First-principles data

compound; symmetry; measured; theory; volume [Å^3/atom]
Hg3WO5; P3m1, trigonal; -; DFT (r2SCAN); 16.9
layered hexagonal MgMoN2; -; volume = 9.68 Å³/atom (298 K, diffraction); r²SCAN+rVV10; 9.6
InAl3P4; Pmc21; -; DFT (r2SCAN); 21.7
NaSr7Ge8O24; Pm-3m, cubic; -; DFT (r2SCAN); 10.9
Mg4P6N12S; I-43m, cubic; volume = 12.37 Å³/atom (diffraction); DFT (r2SCAN); 12.3
ordered In0.5Ga0.5N; P-4m2, tetragonal; -; DFT (r2SCAN); 13.4
KBa7Hf8N16; R-3m, rhombohedral; -; DFT (r2SCAN); 15.5
NaCa2Mn2(AsO4)3; I41/acd, tetragonal; -; r²SCAN+U; 12.3
Ta15NbW16O87Te; R3m; -; r²SCAN+rVV10; 15.6
Rb32AcTi7O31F; P1, triclinic; -; r²SCANh; 21.8
Be4CdPo4Te; I-4, tetragonal; -; DFT (r2SCAN); 26.9
Fe2MnGe; P21/m, monoclinic; -; DFT (r2SCAN); 12.8